First-principles data

r2SCAN run on a-Ga-Zn-O (cation ratio Ga:Zn = 1:5), Ga atom (neighbours O at 1.80, 1.83 and 1.89 Å; nearest metal Ga at 2.67 Å; 1.67 Å from the defect) with the most spin in its sphere at an O vacancy (charge +1; the missing O was bonded to 2 Ga and 1 Zn; nearest metals Ga at 1.4 Å, Ga at 1.7 Å, Zn at 2.6 Å, Zn at 3.1 Å and Zn at 3.2 Å) (remark: a learned potential made the glass; the structure isn't a minimum in HSE06; this form is never the stable one in HSE06) finished: local s spin magnetization inside the PAW sphere = 0.042 electrons, α minus β p-electron population in the atom's PAW sphere = 0.089 electrons, d-orbital spin population in the atom's PAW sphere = 0.014 electrons
HSE06 on r²SCAN geometries run on a-In-Ga-O (cation ratio In:Ga = 1:1), Ga atom (bonded to 5 O; 3.76 Å from the defect) at interstitial H (charge +1; as a hydroxyl; nearest metals Ga at 2.4 Å, In at 2.6 Å, In at 2.6 Å, In at 2.9 Å and In at 3.2 Å) (remark: such values missed their lab check; a learned potential made the glass) finished: ⁷¹Ga QCC (C_Q) = 13.7 MHz
r2SCAN run on a-In-Zn-O (cation ratio In:Zn = 1:2), O atom (bonded to 2 In and 2 Zn; 3.05 Å from the defect) at an O vacancy holding one H (charge +1; as H on metal; the missing O was bonded to 2 In and 2 Zn; nearest metals Zn at 1.9 Å, In at 2.1 Å, In at 2.3 Å, Zn at 2.9 Å and Zn at 3.5 Å) (remark: not checked against measurements; a learned potential made the glass; without the cell's charged background, about 0.2 eV higher per unit of positive charge; with the core hole its sign may differ) finished: O 1s XPS binding energy shift (initial-state approximation) referenced to the mean of all O sites in the defect-free film = 0.33 eV, initial-state ΔBE(O 1s) vs. the same atom without the defect = 0.26 eV
r²SCAN+rVV10 run on low-cristobalite SiO2(101) carrying 4.9 single silanol (≡Si–OH) sites per nm², etch step (*O)3HfF + H2O(g) → (*O)2HfF(OH)···*OH (H2O adding across the Hf-O back bond; Hf in place of the reacting Si atom), in-plane cell area of 1.63 nm² (remark: charges from the smooth valence density) finished: transition-state Bader charge q of the reacting hafnium atom = 2.67 e, transition-state Bader charge q of the reacting hydrogen atom = 0.67 e
transition-state theory on r²SCAN+rVV10 (no better than guessing on published processes) run on bare Ru(0001) as against amorphous SiO2 with 4.1 × 10¹⁴ OH/cm², initial uptake of bis(cyclopentadienyl)ruthenium with no inhibitor, precursor pressure at the surface 10 Pa (remark: this method missed its lab check on sticking probabilities; first steps on ideal surfaces, not a film's selectivity; one patch of a glass that a learned potential made; the slab has a lower form; this approach missed its lab check on selectivity; uptake on Ru(0001) may be too high) finished: decadic logarithm of the uptake rate ratio r(Ru(0001))/r(SiO2) at 150 °C = 18.2, decadic logarithm of the uptake rate ratio r(Ru(0001))/r(SiO2) at 250 °C = 14.6, decadic logarithm of the uptake rate ratio r(Ru(0001))/r(SiO2) at 350 °C = 12.2
vdW-DF2 run on BuSH adsorbed on Ru(0001), with a quarter layer of O in hcp hollows (2×2), molecular adsorption, coverage 0.99 nm⁻² finished: shortest bond from adsorbate S to surface Ru = 2.55 angstrom
r²SCAN with HSE06 band edges run on rock-salt magnesium oxide, titanium substitutional on magnesium (remark: less sure for a partly filled d or f shell; the host's gap may be too narrow; this method missed its lab check) finished: (+2/+1) CTL above the VBM = 3.40 eV, (+2/+1) CTL below the CBM = 3.14 eV, (+1/0) CTL above the VBM = 5.00 eV, (+1/0) CTL below the CBM = 1.54 eV
ωB97M-V//ωB97X-D3(BJ) run on gaseous RuOBr4, name: tetrabromooxoruthenium finished: weight of Ru-centered 4d orbitals in the relaxed anion's excess-electron orbital = 48 %, weight of O-centered 2p orbitals in the relaxed anion's excess-electron orbital = 31 %, weight of Br-centered 4p orbitals in the relaxed anion's excess-electron orbital = 20 %, RMS radius of the excess-electron orbital in the relaxed anion = 1.7 angstrom
ωB97X-D3(BJ) run on gaseous NiF(OH)⁺, quartet, cation of: fluoro(hydroxo)nickel finished: zero-point vibrational energy (ZPVE) = 0.353 eV
r²SCAN+rVV10//rev-vdW-DF2 run on conversion of adsorbed IrF6 and adsorbed aluminum into adsorbed IrF5 and adsorbed AlF on Ir(111) (remark: the same calculation in rev-vdW-DF2 missed its lab check; the barrier may be too low, as DFT didn't follow the whole path) finished: Ea relative to separately adsorbed reactants = 0.13 eV
r2SCAN run on orthorhombic Hf3Ni2Si3 (Cmcm), c > b > a finished: length of lattice vector a = 3.823 angstrom, unit-cell edge length b = 9.806 angstrom, unit-cell edge length c = 12.852 angstrom [observed: a = 3.831, b = 9.862, c = 13.003 Å (diffraction, on the paper's own axes)]
r²SCAN+rVV10 run on polar orthorhombic (Pca21) ZrO2 with Sc on 6.25% of the cation sites and compensating vacancies on 1.56% of the O sites, (111) film at +1% biaxial strain, one quasi-random Zr30Sc2O63 cell, lowest unconstrained path found for polarization reversal in 32 formula units finished: saddle-point volume per cation site = 34.09 Å³, calculated energy gap (at the transition state) = 4.27 eV
transition-state theory with Eckart tunneling on CCSD(T)//ωB97X-D3(BJ) run on vapor-phase conversion of PtCl2(CO)2 and CH3 into PtCl(CO)2 and CH3Cl by an abstraction mechanism (remark: not checked against measurements; strong spin-orbit coupling is left out; its basis overbinds saddles with such heavy atoms, so the barrier is probably too low) finished: base-10 logarithm of the limiting high-pressure rate constant k∞ in cm³ molecule⁻¹ s⁻¹ at 100 °C = -20.7, base-10 logarithm of the limiting high-pressure rate constant k∞ in cm³ molecule⁻¹ s⁻¹ at 200 °C = -18.9, base-10 logarithm of the limiting high-pressure rate constant k∞ in cm³ molecule⁻¹ s⁻¹ at 300 °C = -17.7, base-10 logarithm of the limiting high-pressure rate constant k∞ in cm³ molecule⁻¹ s⁻¹ at 400 °C = -16.8
HSE06-D3(BJ)//r²SCAN+rVV10 with a ωB97M-V cluster correction run on otherwise H-covered Si(001)-2×1, with one C atom just under the site, reaction Ge2H6(g) → GeH3* + GeH3* (dissociative adsorption) at the two atoms of one dimer (bare Si and bare Si), 2.36 nm² cell (remark: r2SCAN+rVV10 missed its lab check on barriers; a lower path may exist) finished: activation energy from the adsorbed state = 0.77 eV, saddle-point energy relative to the separated reactants = 0.13 eV, barrier for the reverse reaction = 2.96 eV, energetic span of the reaction path (largest rise from any state to a later one) = 0.77 eV
ωB97M-V//ωB97X-D3(BJ) run on gaseous InCl2(NEtMe), name: dichloro(ethylmethylamido)indium finished: change in anion energy upon geometry optimization from the neutral structure = -1.45 eV
ωB97M-V//ωB97X-D3(BJ) run on gas-phase dissociation ScEtCl2⁺ → ScEtCl⁺ (rearranged) + Cl (remark: not checked against measurements) finished: 0 K dissociation energy = 3.01 eV
optB88-vdW//rev-vdW-DF2 run on the reaction CCHCHCHCCH2CH2CHO* → CCHCHCHCCH2CH2CO* + H* on Rh(111) (remark: not checked against measurements) finished: energy change of the surface reaction, each species adsorbed on its own = -0.62 eV
transition-state theory on optB88-vdW//r²SCAN+rVV10 run on model native oxide of Mo: a-MoO3, 4.1 OH nm⁻², reaction O-H* + Hf(MeCp)2Me(OMe) → O-Hf(MeCp)2Me* + MeOH (Hf(MeCp)2Me(OMe) = methoxo(methyl)bis(methylcyclopentadienyl)hafnium), A = 1.46 nm², P = 10 Pa (remark: r2SCAN+rVV10 missed its lab check on sticking probabilities; a lower, reacted state exists; an upper limit; from a constrained structure, not a true saddle; one patch of a glass that a learned potential made; with estimated vibrations) finished: log10 of the probability of reaction per gas-surface collision at 250 °C = 0.0
ωB97M-V//ωB97X-D3(BJ) run on gas-phase dissociative electron attachment e⁻ + TiCpMe → TiCp⁻ + CH3 (remark: not checked against measurements; a ground state's spin is unsure) finished: 0 K thermochemical threshold energy = 2.51 eV
LC-ωPBE-D3(BJ)/SMD//B3LYP-D4 run on rupture of the Ge–O linkage of GeH3-OH by HF acting together with H3O⁺ in water, associative mechanism, 3 additional explicit waters, preformed etchant complex at 1 mol/L (remark: this method missed its lab check) finished: G_rel of the reactant complex (RC) at 25 °C, with the infinitely separated reactants set to zero = 17.1 kJ mol⁻¹, Gibbs free energy of the intermediate (adduct) relative to the separated reactants at 25 °C = 10.6 kJ mol⁻¹, relative free energy of TS2 at 25 °C (Ge-O cleavage, separated reactants taken as zero) = 14.7 kJ mol⁻¹, G_rel of the product complex (25 °C, reference: infinitely separated reactants) = 4.0 kJ mol⁻¹
ωB97M-V//ωB97X-D3(BJ) run on reaction CaS⁺(g) → Ca⁺(g) + S(g) (remark: not checked against measurements) finished: 0 K dissociation energy = 2.82 eV
HSE06 run on wurtzite gallium nitride, gallium-on-nitrogen antisite defect, charge +3, spin 1/2, about Cs symmetry, nucleus: Ga with 3 N at 1.89 Å, 3.38 Å from the atom with the most spin (remark: this charge is never the stable one; the isotropic part lacks core polarization) finished: principal value of A(⁶⁹Ga) closest to zero = 22.3 MHz, ⁶⁹Ga principal hyperfine coupling constant (second largest in magnitude) = 22.5 MHz, gallium-69 hyperfine parameter along the principal axis of strongest coupling = 40.4 MHz
rev-vdW-DF2//r²SCAN+rVV10 run on reorganized form of the bare monoclinic HfO2 (001) facet after removal of 2.8 O/nm² and addition of 2 Cl in place of each, cell area 1.05 nm² (remark: a rebuilt layer, which a real surface needn't reach) finished: change in vacuum level on surface modification, aligned to the potential in the slab interior = 0.08 eV
HSE06 run on β-gallium oxide, iron substitutional on gallium, most stable configuration of each charge state (remark: the spin is unsure; the supercell may bias an open shell's anisotropy; not checked against measurements) finished: change in charged-state formation energy at EF = VBM, q = +1, hydrostatic ΔV/V = -1.5% = -18 meV, change in charged-state formation energy at EF = VBM, q = +1, hydrostatic ΔV/V = +1.5% = 16 meV, change in defect formation energy at -2% biaxial strain in the (001) plane for charge state +1, with the Fermi level at the VBM = -62 meV, change in defect formation energy at +2% biaxial strain in the (001) plane for charge state +1, with the Fermi level at the VBM = 140 meV, ΔEf (q = +1, EF = E_VBM) at -1% strain under uniaxial stress along [100] = -35 meV, ΔEf (q = +1, EF = E_VBM) at +1% strain under uniaxial stress along [100] = 26 meV